{"compound": "La2NiS4", "space_group": "I4/mmm, no. 139", "system": "(100) face, 9.4 Å film", "method": "PBE", "avg. NN distance rNN [angstrom]": 2.537, "slab thickness between the outermost nuclei [angstrom]": 7.645, "minimum distance between any two atoms [angstrom]": 2.156}
{"compound": "SiO2", "space_group": "C2, no. 5", "system": "substitutional Ag impurity at the Si site (site 2 of 4), 12.5% Ag", "method": "PBE", "avg. dopant–NN distance (4 neighbors) [angstrom]": 1.981, "ΔV/V (per-atom volumes) [%]": -1.910}
{"compound": "ordered MgS0.6Se0.4", "space_group": "R3m, no. 160", "system": "(11-20) face, 8.2 Å film", "method": "PBE", "conduction band minimum below the vacuum level [eV]": 3.29}
{"compound": "SiGe5N8", "space_group": "Pm", "system": "neutral Ge vacancy (site 2 of 5), 28-atom cell", "method": "PBEsol", "remark": "doubtful: the moment doesn't fit the electron count, so bands are partly filled on this k-mesh", "net spin magnetic moment per cell [Bohr magnetons]": 3.671, "largest local magnetic moment (spin contribution) [Bohr magnetons]": 0.697}
{"compound": "Cu2O", "space_group": "Pn-3m, no. 224", "system": "substitutional H impurity at the O site, 1 in 8", "method": "PBE", "lattice constant a [angstrom]": 4.247, "avg. dopant–NN distance (4 neighbors) [angstrom]": 1.636, "ΔV/V (per-atom volumes) [%]": -3.556}
{"compound": "Si3C", "space_group": "P-4m2, no. 115", "system": "substitutional Sb impurity at the Si site (next to 4 Si), 8.33% Sb", "method": "PBE", "average DOS within approximately ±0.4 eV of the Fermi level [states/eV per atom]": 0.156}
{"compound": "Nb2CN", "space_group": "P3m1, no. 156", "system": "(11-20) face, 8.1 Å film", "method": "PET-OMat-S (machine-learned potential)", "surface energy σ [J m⁻²]": 1.43}
{"compound": "Y2Mn2AlSb", "space_group": "Amm2, no. 38", "system": "(010) face, 5.9 Å film", "method": "MACE-MPA-0 (machine-learned potential)", "surface energy σ [J m⁻²]": 1.10}
{"compound": "moissanite-6H (SiC)", "system": "substitutional B impurity at the C site (site 3 of 3), 1 in 24", "method": "LDA", "remark": "doubtful: it includes the strain energy of another functional's geometry", "substitution energy E_sub [eV]": 2.06}
{"compound": "Sc4AlInN6", "space_group": "Pm, no. 6", "method": "r²SCAN+D3(BJ)-ATM", "remark": "doubtful: it includes the strain energy of another functional's geometry", "mixing enthalpy with respect to P21/m Sc2InN3 and P21/m Sc2AlN3 [meV/atom]": 28.38}
{"compound": "IrSbS", "space_group": "Pmn21, no. 31", "system": "(100) face, 9.6 Å film", "method": "rev-vdW-DF2", "remark": "doubtful: it includes the strain energy of another functional's geometry", "surface energy σ [J m⁻²]": 1.64}
{"compound": "C14 ScOs2", "system": "(10-10) face, 8.9 Å film", "method": "PET-OMat-S (machine-learned potential)", "surface energy σ [J m⁻²]": 2.33}
{"compound": "Ta2Nb2MoWP6", "space_group": "Amm2, no. 38", "method": "PBE", "average DOS within approximately ±0.4 eV of the Fermi level [states/eV per atom]": 0.348}
{"compound": "GeSiN2O", "space_group": "Cc, no. 9", "system": "(010) face, 5.7 Å film", "method": "HSE06@PBE", "calculated band gap [eV]": 3.28}
{"compound": "orthorhombic MgGeN2", "space_group": "Pna21", "system": "neutral N vacancy (site 2 of 2), 32-atom cell, from the pure elements", "method": "SevenNet-l3i5 (machine-learned potential)", "E_form [eV]": 2.94}
{"compound": "InGa3PAs2Sb", "space_group": "Pm", "method": "MACE-MPA-0 (machine-learned potential)", "modulus of rigidity (Hill average) [GPa]": 25.66, "Young's modulus (Voigt–Reuss–Hill average) [GPa]": 66.20, "frequency of the highest optical mode at Γ in the computed cell [1/cm]": 310.6, "mixing enthalpy with respect to Pm Ga4PAs2Sb and Pm In4PAs2Sb [meV/atom]": 38.70, "isotropic Poisson ratio (VRH)": 0.290, "empirically estimated Vickers hardness [GPa]": 3.875}
{"compound": "Fe3C", "system": "(100) film, about 8 Å thick", "method": "revPBE", "average DOS within approximately ±0.2 eV of the Fermi level [states/eV per atom]": 0.861, "electron spin polarization in an energy window around EF [%]": -39.03, "largest local magnetic moment (spin contribution) [Bohr magnetons]": 2.820}
{"compound": "rutile VO2", "space_group": "P42/mnm", "system": "(001) surface, 5.7 Å film", "method": "PBE", "average DOS within approximately ±0.2 eV of the Fermi level [states/eV per atom]": 0.494, "electron spin polarization in an energy window around EF [%]": 99.10, "largest local magnetic moment (spin contribution) [Bohr magnetons]": 0.857}
{"compound": "ScAsSe2Te", "space_group": "R3m, no. 160", "method": "PBE+D3(BJ)", "volume [Å3/atom]": 24.0}
{"compound": "α-AuSe", "space_group": "C2/m, no. 12", "method": "r2SCAN", "average DOS within approximately ±0.4 eV of the Fermi level [states/eV per atom]": 0.123}
{"compound": "TiTe2", "space_group": "R3m", "method": "rev-vdW-DF2", "mean Fermi speed [10⁵ m/s]": 2.473}
{"compound": "Mg5ZnO6", "space_group": "P-6m2, no. 187", "system": "neutral O monovacancy (site 4 of 4), 36-atom cell, from the pure elements", "method": "PBEsol+D3(BJ)", "remark": "doubtful: it includes the strain energy of another functional's geometry", "E_form [eV]": 4.80}
{"compound": "Ni2AuSn", "system": "(110) slab, about 9 Å thick, with Sb for the outermost Sn", "method": "PBEsol", "avg. NN distance rNN [angstrom]": 2.579, "distance between the outermost atomic planes [angstrom]": 7.154, "nearest-neighbor distance between a substituted site and the rest of the film [angstrom]": 2.611}
{"compound": "MnZnS2", "space_group": "Cm, no. 8", "system": "neutral Zn monovacancy, 32-atom cell, from the pure elements", "method": "MACE-MPA-0 (machine-learned potential)", "E_form [eV]": 2.14}
{"compound": "PbCd2S3", "space_group": "Imm2, no. 44", "system": "(100) face, 8.4 Å film", "method": "PBEsol", "avg. NN distance rNN [angstrom]": 2.530, "slab thickness between the outermost nuclei [angstrom]": 6.748, "minimum distance between any two atoms [angstrom]": 2.475}
{"compound": "Ge3As4", "space_group": "P31c, no. 159", "system": "neutral As-on-Ge antisite (site 2 of 2), 28-atom cell", "method": "PBEsol", "mean outward relaxation of the nearest neighbours around the defect [angstrom]": 0.071, "largest atomic shift in the host crystal [angstrom]": 0.360}
{"compound": "MoVS2Te2", "space_group": "P3m1, no. 156", "system": "neutral Te monovacancy (next to 3 Mo), 24-atom cell, from the pure elements", "method": "PBE+D3(BJ)", "E_form [eV]": 2.38}
{"compound": "SrCa2Hg3", "space_group": "P-3m1, no. 164", "method": "LDA", "average DOS within approximately ±0.4 eV of the Fermi level [states/eV per atom]": 0.622}
{"compound": "TaMoS4", "space_group": "P-6m2", "system": "neutral S vacancy (next to 3 Ta), 24-atom cell", "method": "r²SCAN+rVV10", "average DOS within approximately ±0.4 eV of the Fermi level [states/eV per atom]": 0.233}
{"compound": "Rh", "space_group": "Fm-3m, no. 225", "method": "PBE", "volume [Å3/atom]": 14.0, "lab value": "volume 13.75 Å³/atom (diffraction)"}
{"compound": "FeB4", "space_group": "Pnnm, no. 58", "system": "(010) face, 7.9 Å film", "method": "PBE", "remark": "doubtful: it includes the strain energy of another functional's geometry", "surface energy σ [J m⁻²]": 3.56}
{"compound": "Co4Pt2TiNiAl8", "space_group": "Imm2", "method": "PBE", "formation energy per atom [eV per atom]": -0.62}